First-principles data

## trigonal CdSiMoO$_{6}$ (P312), +2.4% [1$\bar{1}$00] uniaxial strain
DFT (PBEsol) results
mean ε$_{trans}$: -0.876 %

## monoclinic ordered Ga$_{0.5}$Al$_{0.5}$P$_{0.75}$As$_{0.25}$ (Pm), (100) biaxial strain, ε = +1.2%
GFN1-xTB (tight binding) results
mean atomic volume: 22.4 Å^3/atom

## cubic Cs$_{2}$NaAlF$_{6}$ (Fm$\bar{3}$m)
PET-MAD-S 1.6 (machine-learned potential) results
mean atomic volume: 15.8 Å^3/atom
measured: Cs2NaAlF6 (R-3m): volume 16.42 Å³/atom (diffraction)

## CaTiO2S (P4/mmm)
DFT-LDA results
E$_{f}$: -2.74 eV per atom

## monoclinic Au$_{3}$In$_{2}$Sn (C2/m)
PET-OMAD-S (machine-learned potential) results
E$_{f}$: -0.10 eV per atom

## tetragonal Y$_{3}$Ge$_{6}$N$_{11}$ (P4bm), (001) biaxial strain, ε = +1.5%
DFT (PBEsol) results
mean atomic volume: 13.7 Å^3/atom

## Pb3Si3Sb8 (Pm)
DFT (PBE) results
mean first-shell distance ⟨R⟩ for the Sb site: 2.734 Å

## LiNiO2 (P4/mmm), +0.75% biaxial strain in the (110) plane
DFT (PBEsol) results
mean atomic volume: 7.8 Å^3/atom

## monoclinic Mn$_{2}$Se$_{3}$O$_{8}$ (C2/c)
PBE+U results
calculated E$_{g}$ sampled on the k-grid (possibly larger than the full-zone gap, set to 0 when less than 0.1 eV): 2.99 eV

## Fe5Co3Pt2 (P4/mmm)
DFT (PBE) results
DOS within ~0.2 eV of E$_{F}$: 0.742 states/eV per atom
spin polarisation in the vicinity of the Fermi level: -47.82 %
largest local magnetic moment (spin contribution): 2.715 μB

## rhombohedral ZnNiFe$_{4}$O$_{8}$ (R3m)
rigid-ion Morse (force field) results
mean atomic volume: 10.1 Å^3/atom

## ordered Hf$_{0.25}$Ti$_{0.25}$Zr$_{0.5}$Te$_{2}$, two-dimensional (2D) nanosheet
DFT (PBE) results
vacuum work function: 4.85 eV

## rhombohedral Zn$_{2}$HfSnO$_{6}$ (R3)
SevenNet-0 (machine-learned potential) results
E$_{f}$: -2.11 eV per atom

## trigonal Te
r2SCAN meta-GGA results
remark: doubtful: it relaxed to a cell whose proportions differ from the given one's by over 8%
elastic constant C$_{33}$: 60.63 GPa
elastic constant C$_{44}$: 24.29 GPa
ν$_{VRH}$: 0.218
polycrystalline longitudinal sound velocity: 2.327 km/s
transverse sound velocity v$_{t}$ of the polycrystalline aggregate: 1.397 km/s
θ$_{D}$ from elastic constants: 139.3 K
measured: C33 71.7 GPa (trigonal, single crystal, 298 K), C44 31.4 GPa (trigonal, adiabatic), Poisson's ratio 0.33 (hexagonal), longitudinal speed of sound 2610 m/s, transverse speed of sound 1.41 km/s (polycrystal, 98% dense, ultrasonic pulse-echo), Debye temperature 153 K (low-temperature value)

## BiSbSeTe$_{2}$, two-dimensional (2D) nanosheet, both in-plane lattice constants changed by +1.5%
DFT (PBEsol) results
E$_{strain}$: 3.324 meV atom⁻¹
mean normal membrane stress (tension positive): 1.126 N/m

## In2CTe (R3m), +2% biaxial strain in the (0001) plane, other dimensions held
DFT (PBE) results
wavenumber of the lowest-lying optical phonon at the Brillouin zone centre (negative if imaginary): 55.45 1/cm